PBE gives Va_{Co}× (site 2 of 3) in Co5 Fe6 Ni1 [Pmmm] (24-atom cell, chemical potentials of the pure elements) a formation energy of 1.49 eV.
HSE06@PBE gives an ultrathin sheet of 2H-WTe2 (4-layer slab) a calculated band gap of 1.27 eV. As measured, WTe2 (Pmn21) has a band gap of 0.07 eV (nanostructure, 1 layer, micro-focus laser ARPES at 30-40 K).
r2SCAN gives ordered PtS0.4Se1.6 [C2/m] a density of states within about 0.4 eV of the Fermi level of 0.191 states/eV per atom.
LDA gives hexagonal Ti5Si3 a density of states within about 0.4 eV of the Fermi level of 0.702 states/eV per atom.
PBEsol predicts that ordered PbSe0.5Te0.5 [P-1] has a calculated widest gap near the Fermi level of 0.305 eV and a calculated gap between filled and empty levels of 0.305 eV. Experiment gives PbSe0.5Te0.5 (alloy, Fm-3m) a band gap of 0.3 eV (300 K, optical gap).
PBE gives an Au1 Bi1 Cu1 Sn1(11-20) slab [P3m1] (8.9 Å thin film) a density of states within about 0.2 eV of the Fermi level of 0.467 states/eV per atom.
r2SCAN gives Al3 Ni1 Ru2 [P-3m1] (remark: doubtful: it includes the strain energy of another functional's geometry) a formation energy of -0.76 eV per atom.
revPBE gives a Ge1 Mo1 Si1(110) slab [I4mm] (11.6 Å thin film) a density of states within about 0.2 eV of the Fermi level of 0.547 states/eV per atom.
MACE-MPA-0 (machine-learned potential) predicts that Al1 In1 O3 [R3m] has a shear modulus (Hill average) of 83.66 GPa, a Young's modulus (Hill average) of 217.1 GPa, an elastic constant C11 of 273.9 GPa, an elastic constant C12 of 142.8 GPa, an elastic constant C13 of 116.7 GPa and an elastic constant C33 of 305.4 GPa.
TPSS gives S_{Cl} (site 1 of 3) in Br1 Cl5 K6 [C2/m] (20% S substitution) a calculated widest gap near the Fermi level of 3.823 eV and a calculated gap between filled and empty levels of 0.020 eV.
r2SCAN predicts that a (110) slab of ordered Zn0.5Cd0.5O (film thickness ~9 Å, {100}-oriented with respect to the parent cubic axes, Mn in place of the outermost Cd) has a net magnetic moment of 0.62 μB per atom.
PBEsol predicts that Cu_{Cd} in cubic perovskite CsCdF3 (1 out of 8) has a calculated widest gap near the Fermi level of 1.951 eV and a calculated gap between filled and empty levels of 0.000 eV.
PBEsol predicts that the (11-20) surface of AlB2N3 [P3m1] (5.5 Å film) has a surface energy of 0.78 J/m².
PBEsol predicts that Va_{Mg}× (site 1 of 3) in ordered Mg0.5Zn0.5O [Cm] (periodic cell with 24 atoms) has a mean outward shift of the defect site's first shell of neighbours of 0.222 Å and a largest shift of a host atom of 0.356 Å.
PBE predicts that a Ca1 Mn1 Si1(100) slab [P4/nmm] (5.9 Å thin film) has a work function of 3.16 eV.
PBEsol predicts that a Li1 Sb1 Te2(11-20) slab [P-3m1] (8.5 Å thin film) has a mean distance to the nearest neighbour of 2.795 Å, a distance between the film's outermost nuclei of 6.739 Å and a shortest distance between two atoms of 2.756 Å.
PBE predicts that a (110) slab of Ag2 Sr1 (thickness of about 8 Å, with substitution of the outermost Ag by Zn) (remark: doubtful) has a density of states within about 0.2 eV of the Fermi level of 0.502 states/eV per atom.
PBEsol gives a Co3 La2(110) slab [Cmce] (6.4 Å thin film) a mean distance to the nearest neighbour of 2.381 Å, a distance between the film's outermost nuclei of 5.967 Å and a shortest distance between two atoms of 2.242 Å.
PBE predicts that Pb_{Mg} (next to 12 Mg) in Li1 Mg2 [P-3m1] (1 out of 16) (remark: doubtful) has a substitution energy of -0.29 eV.
r2SCAN gives an As2 Cd1 Sn1(11-20) slab [R-3m] (8.0 Å thin film) a mean distance to the nearest neighbour of 2.701 Å, a distance between the film's outermost nuclei of 6.103 Å and a shortest distance between two atoms of 2.686 Å.
r2SCAN gives tetragonal TlInTe2 [I4/mcm] an elastic constant C44 of 13.05 GPa, a Poisson's ratio (Hill average) of 0.261, a longitudinal speed of sound in a polycrystal of 2.404 km/s, a transverse speed of sound in a polycrystal of 1.367 km/s and an elastic Debye temperature of 139.5 K. In the lab, TlInTe2 (I4/mcm) shows a Debye temperature of 148 K (TlSe type).
PBEsol predicts that the (001) surface plane of lautite (CuAsS) (5.5 Å thin film) has a surface energy of 1.04 J/m².
PET-OMat-S (machine-learned potential) gives As2 Ba1 Mn1 Nb1 [I-4m2] a shear modulus (Hill average) of 27.58 GPa, a Young's modulus (Hill average) of 71.01 GPa, an elastic constant C11 of 80.80 GPa, an elastic constant C12 of 51.84 GPa, an elastic constant C13 of 40.22 GPa and an elastic constant C33 of 76.55 GPa.
PBEsol gives a NaCl-type ScS(110) slab (9.1 Å thin film) a work function of 3.13 eV.